Ir2MoSi in #123 by DFT-r2SCAN → dip position in the reflection spectrum 690 nm, dip reflectivity R_dip 51 %
Ga2MgPd2Zn2 in #166 by DFT-r2SCAN → bulk resistivity times mean free path along the axis where the product is largest 30.0 ×10⁻¹⁶ Ω m²
Br4Cs2I2Pd in #139 by r²SCAN+rVV10 → mean atomic volume 35.0 Å3/atom [experiment: volume 36.38 Å³/atom (diffraction)]
HfIn5Pd6 in #65 by DFT-r2SCAN → electronic density of states at the Fermi level N(EF) 0.32 per eV per atom